{"compound": "zircon scandium orthovanadate", "system": "temperature: 300, mass of: Sc, mass: 138.9", "method": "Boltzmann equation in the hybrid HSE06, with Sc's mass set to 138.9", "direction-averaged lattice thermal conductivity κ_lat at 300 K from the HSE06 phonon BTE with one element's atomic mass altered [W/(m K)]": 2.67, "phonon thermal conductivity κ_ph in the best heat-conducting direction at 300 K from HSE06 Boltzmann transport, with the mass of one atomic species altered [W/(m K)]": 2.71, "lattice thermal conductivity along the least conductive direction at 300 K (BTE, HSE06, atomic mass of one element changed) [W/(m K)]": 2.64, "phonon thermal conductivity anisotropy (highest/lowest direction) at 300 K from the Boltzmann equation in HSE06, with mass substitution on one element": 1.03, "average κ_L without isotope scattering at 300 K (HSE06 BTE, one element's mass modified) [W/(m K)]": 2.67, "phonon ⟨Γ/ω⟩ at 300 K (HSE06, BTE, modified mass for one element) [%]": 4.55}
{"compound": "YMgSi", "space_group": "P63/mmc", "system": "(0001) surface", "method": "DFT-r2SCAN", "surface energy [J/m²]": 1.07}
{"compound": "monoclinic Ba2WO4(O2)", "space_group": "P2_1/c", "method": "r2SCAN+rVV10", "E_form [eV per atom]": -2.54}
{"compound": "orthorhombic lithium magnesium germanide LiMgGe", "space_group": "Pnma", "system": "no spin", "method": "DFT-r2SCAN", "atomic volume [Å³ per atom]": 17.7}
{"compound": "rhombohedral gold aluminum oxide AuAlO2", "space_group": "R-3m", "method": "DFT-r2SCAN", "r2SCAN full-QHA average linear CTE at 300 K [10⁻⁶/K]": 7.4, "r²SCAN fraction of the positive part of CTE(300 K) compensated by modes with γ_i < 0 [%]": 0.00, "r2SCAN-calculated κ_ph/CLTE at T = 300 K [MW/m]": 5.31}
{"compound": "rhombohedral indium niobium oxide InNbO3", "space_group": "R3m", "method": "DFT-r2SCAN", "static relative permittivity": 53.0}
{"compound": "Ru2Se3S", "space_group": "R-3", "method": "r2SCAN+rVV10", "total magnetic moment per atom [μB/atom]": 0.00}
{"compound": "monoclinic titanium diphosphate", "space_group": "Pc", "method": "r2SCAN+rVV10", "E_form [eV per atom]": -2.61}
{"compound": "(210)-oriented cubic NaSbTe2 surface", "space_group": "Fd-3m", "method": "r2SCAN+rVV10", "surface energy [J/m²]": 0.36}
{"compound": "γ-gallium monoselenide", "observed": "GaSe (P-6m2): bulk modulus 34 GPa (give or take 2, by compression)", "method": "r2SCAN+rVV10", "B_0 [GPa]": 32}
{"compound": "monoclinic zinc hafnium titanium nitride Zn2HfTiN4", "space_group": "Pm", "method": "DFT-r2SCAN", "computed E_g (direct) [eV]": 1.85}
{"compound": "RbTaN2", "space_group": "I-42d", "observed": "RbTaN2 (Pbca): band gap 2.5 eV (powder, diffuse reflectance)", "method": "DFT-HSE06", "computed band-gap energy [eV]": 3.46}
{"compound": "spinel ZnGa2O4", "space_group": "Fd-3m", "system": "wavelength: 266, thickness: 1200, diameter: 40, bias: 3, gap: HSE06, bands: semilocal", "method": "HSE06, with r2SCAN's spin-orbit correction", "computed photodiode band gap [eV]": 4.40}
{"compound": "orthorhombic NdAsSe", "space_group": "Pnma", "method": "DFT-r2SCAN", "B_0 [GPa]": 76}
{"compound": "hexagonal titanium tantalum nitride TiTaN2", "space_group": "P6_3/mmc", "method": "r2SCAN+rVV10", "E_form [eV per atom]": -1.66}
{"compound": "orthorhombic Cs5GeBi2As", "space_group": "Pnma", "method": "DFT-HSE06", "computed E_g (direct) [eV]": 0.86, "mass per unit volume [g cm⁻³]": 4.94, "ΔE vs. competing phases [meV per atom]": 13}
{"compound": "(NH4)4NbW3O12", "space_group": "I-4m2", "method": "DFT-r2SCAN", "lowest plasma energy E_p over electric-field directions [eV]": 4.46, "intermediate-to-maximum principal plasma frequency ratio": 0.94, "solar absorptance of a flat surface [%]": 41, "daylight transmittance at a film thickness of 10 nm [%]": 97, "localized surface plasmon resonance quality factor −ε_1/ε_2 at 633 nm": 2.02, "reflectivity R(λ = 633 nm) [%]": 63}
{"compound": "Cd2PCl", "space_group": "I-42d", "method": "DFT-r2SCAN", "atomic volume [Å³ per atom]": 27.9}
{"compound": "orthorhombic silicon(II) sulfide", "space_group": "Pnma", "method": "DFT-HSE06", "computed band-gap energy [eV]": 0.36}
{"compound": "rhombohedral LiIn4AlSe3S5", "space_group": "R3m", "method": "DD-r2SCANH with spin-orbit coupling", "offset of the lowest direct gap above the band gap computed with DD-r²SCANH [eV]": 0.07}
{"compound": "orthorhombic lanthanum niobium oxide La2Nb3O9", "space_group": "Imma", "method": "DFT-PBEsol", "mass per unit volume [g cm⁻³]": 6.13, "Fermi-level density of states [per eV per atom]": 0.31}
{"compound": "Y2InBi3", "space_group": "P-3m1", "method": "DFT-r2SCAN", "modulus of rigidity (G) [GPa]": 21, "Young's modulus [GPa]": 56}
{"compound": "rhombohedral ordered Sn0.75Ge0.25S", "space_group": "R3", "method": "r2SCANh", "E_form [eV per atom]": -0.41}
{"compound": "1T-HfSe2", "space_group": "P-3m1", "method": "r2SCAN+rVV10", "total magnetic moment per atom [μB/atom]": 0.00}
{"compound": "(0001)-oriented hexagonal actinium platinum antimonide AcPtSb surface", "space_group": "P6_3/mmc", "method": "DFT-r2SCAN", "surface energy [J/m²]": 1.15}
{"compound": "tetragonal Ba4GaAl5WO16", "space_group": "I-4m2", "method": "DFT-r2SCAN", "computed band-gap energy [eV]": 4.45}
{"compound": "KBaBiUO7", "space_group": "P21/m", "method": "r2SCAN's bands fitted to HSE06's (with spin-orbit coupling)", "energy gap E_g of the band structure used, at the HSE06+SOC level [eV]": 3.10}
{"compound": "monoclinic magnesium telluride MgTe9", "space_group": "C2", "system": "temperature: 600, bands: hse06, carriers: holes, doping: 19", "method": "AMSET without the carriers' screening of phonons (r2SCAN's bands fitted to HSE06's, with spin-orbit coupling)", "relative contribution of polar optical phonons to hole scattering in the pure crystal at 600 K [%]": 68, "hole POP scattering rate at 600 K (undoped crystal) [per ps]": 82.5, "S (AMSET, p = 10¹⁹ cm⁻³, T = 600 K) [uV/K]": 447}
{"compound": "ZnGaON", "space_group": "Pmc21", "method": "DFT-r2SCAN", "atomic volume [Å³ per atom]": 11.6}
{"compound": "monoclinic beryllium aluminum sulfide BeAl4S7", "space_group": "C2", "method": "DD-RSH-CAM", "computed DD-RSH-CAM direct–fundamental gap difference E_g,dir − E_g [eV]": 0.17}
{"compound": "monoclinic potassium cobalt manganese oxide KCoMn2O6", "space_group": "C2/m", "method": "Boltzmann equation in r2SCAN+U", "κ_C/(κ_P + κ_C) at T = 300 K (r2SCAN+U phonon BTE) [%]": 1.36, "mean relative phonon linewidth at 300 K (r2SCAN+U) [%]": 0.8}
{"compound": "orthorhombic Ti-Cu compound TiCu3", "space_group": "Pmmn", "method": "DFT-r2SCAN", "E_form [eV per atom]": -0.10}